Computed values

C$_{4}$H$_{10}$O$_{2}$SSn (Pnma) was studied in r2SCAN+rVV10, where its average volume per atom equals 10.8 Å³ per atom. When C4H10O2SSn (Pnma) is measured, the volume is 10.96 Å³/atom (293 K, diffraction).
Within r²SCAN, Cu1 Ge4 La2 Ni3 (P$\bar{4}$m2) is found to have an average volume per atom of 17.3 Å³ per atom.
Hf6 Pd1 Te2 (P$\bar{6}$2m) was studied in r²SCAN, where its average volume per atom equals 21.1 Å³ per atom.
CoPtGe (P21/m) was studied in r²SCAN, where its average volume per atom equals 13.8 Å³ per atom.
Within r²SCAN, In3 S1 Zr5 (P6$_{3}$/mcm) is found to have an average volume per atom of 21.4 Å³ per atom.
Within r²SCAN, Ba1 N4 Sm1 Tc1 (P2$_{1}$/m) is found to have an average volume per atom of 17.8 Å³ per atom.
Within r²SCAN, LiTb2CuO2Se2 (P-4m2) is found to have an average volume per atom of 16.6 Å³ per atom.
Within r2SCAN+rVV10, SiOCl2 (P-1) is found to have an average volume per atom of 22.3 Å³ per atom.
Within r²SCAN, Sc6HfZr2 (C2/m) is found to have an average volume per atom of 24.1 Å³ per atom.
Within r2SCAN+rVV10, C7H16AgN3O4 (P-1) is found to have an average volume per atom of 8.0 Å³ per atom.
Nb4 Ta3 (I4/mmm) was studied in r²SCAN, where its average volume per atom equals 18.0 Å³ per atom.
Ga2 Mg1 S4 (I$\bar{4}$) was studied in r²SCAN, where its average volume per atom equals 22.2 Å³ per atom. In the lab, Ga2 Mg1 S4 (C2/c) shows a volume of 20.81 Å³/atom (diffraction).